DFT results

compound, space group, system, functional, remark, result, experiment
InGaSSe, -, "two-dimensional crystal, two layers, turned 180°, S over Ga", PBE+D3(BJ), doubtful, CBM depth below vacuum 4.04 eV, -
NbMoS4, P-6m2, -, DFT (LDA), doubtful, density of states within about 0.4 eV of the Fermi energy 0.359 states/eV per atom, -
FeNiSeTe, P3m1, 1 + 1 superlattice, DFT-PBEsol, -, density of states within about 0.4 eV of the Fermi energy 1.113 states/eV per atom; spin polarization ratio near the Fermi energy -42.11 %; maximum site-projected spin moment 2.324 μ_B, -
Hg2SiGeN4, P3m1, 1 + 1 superlattice, MACE-MPA-0 (machine-learned potential), -, bulk modulus 136 GPa, -
WMoSe2S2, P-6m2, 2 + 2 superlattice, GLLB-SC, -, theoretical Eg 1.29 eV, "WMoSe2S2 (alloy, P63/mmc): optical gap 1.74 eV (nanostructure, UV-Vis absorbance)"
molybdenum(IV) telluride (MoTe2), -, "two-dimensional crystal, two layers, turned 180°, Te over a hollow", HSE06@PBE, "doubtful: the step to a band edge, which was taken from another method's bands, may not hold here", ionization energy 4.97 eV, -
Ti2AgCu, P4mm, -, PW91, -, density of states within about 0.4 eV of the Fermi energy 0.645 states/eV per atom, -
YAlSi, Cmcm, -, DFT-PBE, -, unit cell dimension a 4.005 Å; b 10.31 Å; unit-cell parameter c 5.716 Å; theoretical density 4.052 g/cc; mean nearest-neighbor separation 2.749 Å; mean nearest-neighbour (NN) distance of silicon for a coordination number of 9 2.841 Å, "a = 3.995, b = 10.298, c = 5.708 Å (diffraction, on the paper's own axes)"